Simulation summary

| Crystal | Symmetry | Theory | Result | experiment |
|---|---|---|---|---|
| rhombohedral Li4Mn3FeO8 | R-3m, rhombohedral | r2SCAN+U shifted to the HSE06 gap | static refractive index n(0) 2.34; electronic contribution to the dielectric constant 5.47; real part of the complex refractive index at 589 nm 3.56; birefringence Δn at long wavelengths 0.272; 589 nm birefringence 0.282; direct absorption onset at α = 1 μm⁻¹ 2.08 eV | - |
| triclinic C30H34 | P-1, triclinic | r2SCAN+rVV10 shifted to the HSE06 gap | static refractive index n(0) 1.93; electronic contribution to the dielectric constant 3.74; real part of the complex refractive index at 589 nm 2.02; birefringence Δn at long wavelengths 0.576; 589 nm birefringence 0.791; direct absorption onset at α = 1 μm⁻¹ 1.45 eV | - |
| trigonal CsTlNiBr6 | P312, trigonal | r2SCAN+U+rVV10 shifted to the HSE06 gap | static refractive index n(0) 1.93; electronic contribution to the dielectric constant 3.72; real part of the complex refractive index at 589 nm 2.04; birefringence Δn at long wavelengths 0.070; 589 nm birefringence 0.115; direct absorption onset at α = 1 μm⁻¹ 2.84 eV | - |
| triclinic C10H12Br2CuN4O2 | P-1, triclinic | r2SCAN+rVV10 shifted to the HSE06 gap | static refractive index n(0) 1.83; electronic contribution to the dielectric constant 3.33; real part of the complex refractive index at 589 nm 1.89; birefringence Δn at long wavelengths 0.258; 589 nm birefringence 0.278; direct absorption onset at α = 1 μm⁻¹ 2.77 eV | - |
| CoHfCl6 | C2/c | r2SCAN+U+rVV10 shifted to the HSE06 gap | static refractive index n(0) 1.88; electronic contribution to the dielectric constant 3.55; real part of the complex refractive index at 589 nm 1.92; birefringence Δn at long wavelengths 0.038; 589 nm birefringence 0.043; reciprocal dispersive power 30 | - |
| tetragonal AuGaS2 | I-42d, tetragonal | r2SCAN shifted to the HSE06 gap | static refractive index n(0) 2.82; electronic contribution to the dielectric constant 7.94; real part of the complex refractive index at 589 nm 2.97; birefringence Δn at long wavelengths 0.051; 589 nm birefringence 0.201; direct absorption onset at α = 1 μm⁻¹ 1.08 eV | - |
| Ba5P2O2 | Fmmm | r2SCAN+rVV10 shifted to the HSE06 gap | static refractive index n(0) 2.52; electronic contribution to the dielectric constant 6.33; real part of the complex refractive index at 589 nm 2.86; birefringence Δn at long wavelengths 0.033; 589 nm birefringence 0.531; direct absorption onset at α = 1 μm⁻¹ 1.57 eV | - |
| monoclinic C6H4CdN6O8Pb2 | C2/c, monoclinic | r2SCAN+rVV10 shifted to the HSE06 gap | static refractive index n(0) 1.92; electronic contribution to the dielectric constant 3.70; real part of the complex refractive index at 589 nm 1.97; birefringence Δn at long wavelengths 0.242; 589 nm birefringence 0.264; reciprocal dispersive power 31 | - |
| NaCrHfO4 | Imma | r2SCAN+U shifted to the HSE06 gap | static refractive index n(0) 1.91; electronic contribution to the dielectric constant 3.65; real part of the complex refractive index at 589 nm 1.95; birefringence Δn at long wavelengths 0.016; 589 nm birefringence 0.016; reciprocal dispersive power 37 | - |
| YAM (Y4Al2O9) | - | r2SCAN shifted to the HSE06 gap | static refractive index n(0) 1.81; electronic contribution to the dielectric constant 3.29; real part of the complex refractive index at 589 nm 1.84; birefringence Δn at long wavelengths 0.019; 589 nm birefringence 0.020; reciprocal dispersive power 50 | Y4Al2O9 (phase not stated): refractive index 1.76 (sputtered film, visible range) |
| Li3RuO4 | P2/c | r2SCAN shifted to the HSE06 gap | static refractive index n(0) 2.30; electronic contribution to the dielectric constant 5.27; real part of the complex refractive index at 589 nm 2.47; birefringence Δn at long wavelengths 0.145; 589 nm birefringence 0.194; reciprocal dispersive power 6.9 | - |
| tetragonal TlBr2 | I41/a, tetragonal | r2SCAN+rVV10 shifted to the HSE06 gap | static refractive index n(0) 2.13; electronic contribution to the dielectric constant 4.54; real part of the complex refractive index at 589 nm 2.32; birefringence Δn at long wavelengths 0.024; 589 nm birefringence 0.005; direct absorption onset at α = 1 μm⁻¹ 2.52 eV | - |
| cubic ordered CsSr0.5Ca0.5Cl3 | Fm-3m, cubic | r2SCAN+rVV10 shifted to the HSE06 gap | static refractive index n(0) 1.64; electronic contribution to the dielectric constant 2.67; real part of the complex refractive index at 589 nm 1.65; reciprocal dispersive power 47; direct absorption onset at α = 1 μm⁻¹ 6.84 eV; calculated absorption threshold measured from the band-gap energy 0.22 eV | - |
| hexagonal BN | P63/mmc, hexagonal | r2SCAN+rVV10 shifted to the HSE06 gap | static refractive index n(0) 1.88; electronic contribution to the dielectric constant 3.54; real part of the complex refractive index at 589 nm 1.92; birefringence Δn at long wavelengths 0.403; 589 nm birefringence 0.438; reciprocal dispersive power 34 | refractive index 1.8 (hexagonal (graphite-like), 300 K, infrared), electronic permittivity 4.95 (hexagonal, in the basal plane, 298 K, pyrolytic, infrared reflectance), size of the birefringence 0.9 (hexagonal layered (hBN), single crystal, at 250 nm, optically negative, imaging spectroscopic ellipsometry) |
| palmierite-type Ba3Nb2O8 | - | r2SCAN shifted to the HSE06 gap | static refractive index n(0) 1.92; electronic contribution to the dielectric constant 3.68; real part of the complex refractive index at 589 nm 1.95; birefringence Δn at long wavelengths 0.023; 589 nm birefringence 0.023; reciprocal dispersive power 39 | - |
| α-ZrF4 | - | r2SCAN shifted to the HSE06 gap | static refractive index n(0) 1.60; electronic contribution to the dielectric constant 2.57; real part of the complex refractive index at 589 nm 1.61; birefringence Δn at long wavelengths 0.007; 589 nm birefringence 0.008; reciprocal dispersive power 74 | ZrF4 (monoclinic, C2/c): refractive index 1.59 (at 589 nm, single value) |